First-principles data

tantalum oxide Ta2O5 (#65), -1.5% biaxial strain in the (010) plane
functional: LDA
computed Eg (direct): 2.745 eV
experimental value: unstrained Ta2O5 (Amm2): band gap 4.0 eV (powder, diffuse reflectance)

LaYAl2O6 (I-42m), +1.6% uniaxial strain along [100]
functional: HSE06
computed energy band gap: 5.24 eV

BGaAl2Sb4 (#8)
functional: PET-MAD-S 1.6 (machine-learned potential)
remark: without LO-TO splitting
highest optical phonon frequency at Γ: 516 cm⁻¹

ordered ZnS0.8Se0.2 (#160), +1% uniaxial strain along [1-100]
functional: PBEsol
c-axis lattice parameter: 46.90 Å
theoretical density: 4.450 g/cc
average nearest-neighbor distance: 2.332 Å
shortest bond length from Zn to its first coordination sphere: 2.317 Å
maximum first-shell Zn–neighbour separation r_max: 2.439 Å
average lateral strain: -0.251 %

Hf3Si3N8 (P-6)
functional: PET-OMAD-S+D3(BJ) (machine-learned potential)
bulk modulus K: 137 GPa

ordered W0.5Mo0.5S1.5Se0.5 (#8), +4.5% shear strain between [001] and [010]
functional: r²SCAN+D3(BJ)
average nearest-neighbor distance: 2.407 Å
shortest bond length from Mo to its first coordination sphere: 2.383 Å
maximum first-shell Mo–neighbour separation r_max: 2.528 Å

Ti4MoCAs4 (#156)
functional: PET-OMat-S (machine-learned potential)
bulk modulus K: 135 GPa

Fe3Co2Pd5 intermetallic (#12)
functional: SevenNet-l3i5 (machine-learned potential)
polycrystalline shear modulus in the Voigt-Reuss-Hill approximation: 61.06 GPa
isotropic Young's modulus in the Voigt–Reuss–Hill (VRH) scheme: 163.7 GPa
ν_VRH: 0.341
longitudinal wave velocity of the polycrystalline aggregate: 5.046 km s⁻¹
speed of sound (shear waves, polycrystal): 2.482 km s⁻¹
Debye temperature ΘD from the average sound velocity: 346.8 K

titanium tin carbide Ti5SnC6 (#12)
functional: PBE
DOS within ~0.4 eV of EF: 0.214 states/eV per atom

NiSiN2 (#156)
functional: PBEsol
total DOS at the Fermi energy: 0.603 states/eV per atom
average band velocity magnitude at EF: 2.551 10⁵ m/s

tungsten vanadium chromium nitride W2VCrN4 (#25), -1% uniaxial strain along [100]
functional: PBE
DOS within ~0.4 eV of EF: 0.550 states/eV per atom
elastic strain energy: 1.500 meV/atom
axial stress under uniaxial loading (tensile positive): -5.034 GPa

europium lead telluride EuPbTe2 (#166), -0.8% uniaxial strain along [0001]
functional: PET-OMat-S (machine-learned potential)
cell volume per atom: 35.7 Å^3/atom

MgSbF5 (#14)
functional: PET-MAD-S 1.6 (machine-learned potential)
cell volume per atom: 13.6 Å^3/atom

CoAl2 intermetallic (#164)
functional: PET-OMat-S (machine-learned potential)
formation enthalpy: -0.22 eV per atom

ordered Sn0.5Si0.5Se2 (#3)
functional: PBE
theoretical density: 4.255 g/cc
average nearest-neighbor distance: 2.389 Å
a: 7.453 Å
lattice parameter b: 6.198 Å
c-axis lattice parameter: 11.73 Å
conventional-cell β: 90.74 °

ScSi2TaO8 (#119), +1.5% biaxial strain in the (110) plane, other dimensions held
functional: PBEsol
εs: 14.8

Ag3Bi2PSe6 (P-3m1)
functional: r²SCAN
formation enthalpy: -0.17 eV per atom

hexagonal YAlO3 (P63/mmc)
functional: PBE+D3(BJ)
hole eff. mass (directional harmonic avg.): 1.211 m_0

SrZrAl8 intermetallic (#12)
functional: PET-OMat-S (machine-learned potential)
lowest optical phonon frequency at Γ (imaginary shown as negative): 44.21 cm⁻¹

potassium tantalum oxide KTaO3 (#63)
functional: MACE-MPA-0 (machine-learned potential)
cell volume per atom: 20.5 Å^3/atom
experimental value: KTaO3 (Pm-3m): volume 12.69 Å³/atom (298 K, diffraction)

La2TaNbO8 (P2), +0.5% uniaxial strain along [001]
functional: PBEsol
a: 5.284 Å
lattice parameter b: 5.654 Å
c-axis lattice parameter: 5.484 Å
theoretical density: 6.939 g/cc
average nearest-neighbor distance: 2.001 Å
shortest bond length from Nb to its first coordination sphere: 1.855 Å

ruthenium cobalt nickel silicide RuCoNi2Si8 (#160), at 2 GPa
functional: PBEsol
a: 3.790 Å
c-axis lattice parameter: 37.96 Å
theoretical density: 5.297 g/cc
average nearest-neighbor distance: 2.304 Å
shortest bond length from Ru to its first coordination sphere: 2.367 Å
maximum first-shell Ru–neighbour separation r_max: 2.494 Å

NaCl-type GdAs
functional: HSE06
computed energy band gap: 0.00 eV

Co2Bi3O7 (Cmc21)
functional: PBE+U
computed gap between occupied and unoccupied bands at the sampled k-points (may overestimate the band gap, reported as 0 below 0.1 eV): 0.00 eV